Simulation summary

Task: estimate the PET-OMat-S (machine-learned potential) result for ordered Sn0.2Si0.8C (space group R3m, No. 160).
Answer: heat of formation 0.1 eV atom⁻¹

Task: estimate the MACE-MPA-0 (machine-learned potential) result for ScLuO3 (space group R-3c, No. 167).
Answer: mean atomic volume 14 Å³ per atom

Q: What does r2SCAN give for cubic K2SnCl6 (space group Fm-3m, No. 225)?
A: The lattice parameter a is 9.998 Å, the density ρ is 2.722 g/cm3, the mean distance to the closest neighbouring atom is 2.684 Å and the minimum distance from Sn to any other atom is 2.441 Å.
Experimentally, it has a = 9.99 Å (K2PtCl6 type (J1_1)) and a density of 2.71 g/cm³ (cubic).

Q: What does LAK give for CaH12O6Br2 (space group P321, No. 150) (+1% uniaxial strain along [0001], other dimensions held)?
A: The conduction-band effective mass is 0.41 m0.

Q: What does SevenNet-l3i5 (machine-learned potential) give for antifluorite Be2C (+0.8% biaxial strain in the (110) plane)?
A: The energy relative to the unstrained structure is 1.409 meV/atom and the mean in-plane stress σ∥ (positive = tensile) is 4.164 GPa.

Task: estimate the PBEsol result for L10 NiFe (space group P4/mmm, No. 123) (+1.5% biaxial strain in the (001) plane, other dimensions held).
Answer: net magnetic moment μ 1.6 Bohr magnetons per atom
Experimentally, unstrained Fe0.5Ni0.5 (alloy, Fm-3m) has a saturation moment per atom of 1.69 μB (experimental value quoted from Swartzendruber et al.).

Task: estimate the PBEsol result for Ti2Nb2MoN5 (space group Cm, No. 8) (+1.2% biaxial strain in the (001) plane).
Answer: longest Ti–X distance (X = first-shell neighbor) 2.169 Å and strain along the (001) plane normal -0.904 %

Q: What does LDA give for VReSTe3 (space group P3m1, No. 156) (at 2 GPa)?
A: The electronic DOS in a window of about ±0.2 eV centered on the Fermi energy is 0.886 states/eV per atom.

Task: estimate the PBE result for CaZnF2I2 (space group R-3m, No. 166).
Answer: mean atomic volume 35 Å³ per atom

Q: What does vdW-DF-C09 give for hexagonal YAlO3 (space group P63/mmc)?
A: The calculated lowest direct band-gap energy E_dir is 3.895 eV.

Q: What does PBE give for Pb2HfNbO6 (space group P4/mmm, No. 123) (at 5 GPa)?
A: The lattice parameter a is 4.079 Å, the length of lattice vector c is 8.175 Å, the density ρ is 9.546 g/cm3, the mean distance to the closest neighbouring atom is 2.199 Å and the average distance from the Nb site to its 6 nearest neighbors is 2.030 Å.

Q: What does PBEsol give for KTlCl2 (space group P-3m1, No. 164)?
A: The calculated energy gap is 3.5 eV.

Task: estimate the MACE-MPA-0 (machine-learned potential) result for In3AuSn (space group Cm, No. 8) (remark: doubtful: it relaxed to a cell whose proportions differ from the given one's by over 8%).
Answer: mean atomic volume 26 Å³ per atom

Task: estimate the HSE03 result for Sc2InN3 (space group I4/mmm, No. 139).
Answer: calculated energy gap 1.4 eV

Q: What does HSE06 give for a sheet of MoS2 (+1.6% biaxial strain in its plane)?
A: The CBM depth below vacuum is 4.4 eV.

Q: What does PBEsol give for LuScTa2O8 (space group P2, No. 3) (-3% uniaxial strain along [001])?
A: The longest O–X distance (X = first-shell neighbor) is 2.260 Å and the mean transverse strain ε_trans is 0.950 %.